compound & space group & case & method & remark & result & experiment \\
\hline
SbSeBr & Pnma, #62 & neutral Br-on-Se antisite, 24-atom supercell, referenced to the pure elements & PET-OMat-S+D3(BJ) (machine-learned potential) & - & formation energy E_f 0.0 eV & - \\
RhPtAl2 & P4/mmm & - & r²SCAN & - & calculated band-gap energy 0.0 eV & - \\
CoNi2S4 & I41/amd, #141 & - & GGA-PBE & - & lattice constant a 6.643 Å; c 9.376 Å & - \\
BeZnO2 & P3m1, #156 & (11-20) facet, 8.9 Å thick film & PW91 & doubtful: it includes the strain energy of another functional's geometry & surface formation energy 0.8 J m⁻² & - \\
AuCuAl2 & P21/m, #11 & - & GGA-PBEsol & - & atomic volume 15 Å^3/atom & - \\
rhombohedral Bi2Se3 & R-3m & sheet, 3 layers & PBE+D3 & - & calculated direct band gap 0.441 eV & Bi2Se3 (tetradymite-type, 6 quintuple layers, R-3m): optical gap 0.5 eV (few layers, film, 6 layers, optical absorption) \\
Ge3SSeTe & Cm & P substituting for Se, 1 in 4 & GGA-PBE & - & energy of substitution 0.9 eV & - \\
HfSeTe & - & P-on-Se substitution in a sheet, +2.4% in-plane biaxial strain, 25% P doping & GGA-PBE & - & thickness d from the bottommost to the topmost atom 3.664 Å; ⟨dNN⟩ (dopant site, 3-fold coordination) 2.559 Å; change in the in-plane area per atom 0.000 % & - \\